When orthorhombic Ni2NbTaSi4 [Pmmm, #47] (at p = 2.5 GPa) is calculated with DFT (PBEsol), the V/N is 13.3 Å3/atom.
When hexagonal Co3Ta2P [P6_3/mmc, #194] is calculated with DFT (PBE), the lattice constant a is 4.824 angstrom and the lattice parameter c is 7.459 angstrom.
When fluorite-type SnO2 [Fm-3m, #225] is calculated with PET-MAD-S 1.6 (machine-learned potential), the V/N is 10.9 Å3/atom. In the lab, SnO2 (P42/mnm) shows a volume of 11.92 Å³/atom (diffraction).
When CuAu-I-type GaAs0.5Sb0.5 is calculated with PET-OMAD-S+D3(BJ) (machine-learned potential), the compression modulus is 62 GPa.
When tetragonal Be2CdGe2 [P4/nmm, #129] is calculated with PET-OMAD-S (machine-learned potential), the V/N is 15.3 Å3/atom.
When rhombohedral TiMg2GeO6 [R3, #146] (under biaxial strain of +1.2% in the (0001) plane) is calculated with RPBE, the CBM effective mass is 1.21 m0.
When La2Y2Al2O9 [P3m1] is calculated with DFT-LDA, the CBM effective mass is 0.67 m0.
We ran PET-MAD-S 1.6 (machine-learned potential) on monoclinic In2BAsSb2 [Pm, #6] and found that its θ_D from the mean sound velocity is 240.4 K.
When BaSc2ZrO6 [R32] is calculated with PBE+U+D3(BJ)-ATM, the theoretical E_g (direct) is 3.112 eV.
When rhombohedral Al3ScZn2O8 [R-3m, #166] is calculated with DFT (PBEsol), the theoretical E_g (direct) is 3.608 eV.
We ran MACE-MPA-0 (machine-learned potential) on rhombohedral AlGa4InP6 [R3, #146] and found that its heat of formation is -0.41 eV atom⁻¹.
When β-CuCl (+1.6% axial strain along [1-100] at fixed cross-section) is calculated with r2SCANh (remark: doubtful: it includes the strain energy of another functional's geometry), the E_strain is 3.364 meV per atom.
When tetragonal AlZn2Zr [P4/mmm, #123] is calculated with DFT (PBE), the V/N is 16.9 Å3/atom.
We ran DFT (PBEsol) on monoclinic Ga2AlScN4 [Pm, #6] and found that its V/N is 11.8 Å3/atom.
We ran DFT (PBE) on rhombohedral MoTiN2 [R-3m, #166] (at p = 3 GPa) and found that its ΔV/V_0 is -0.961 %.
When VS2 [P-3m1] is calculated with PBE+D3(BJ), the heat of formation is -0.99 eV atom⁻¹.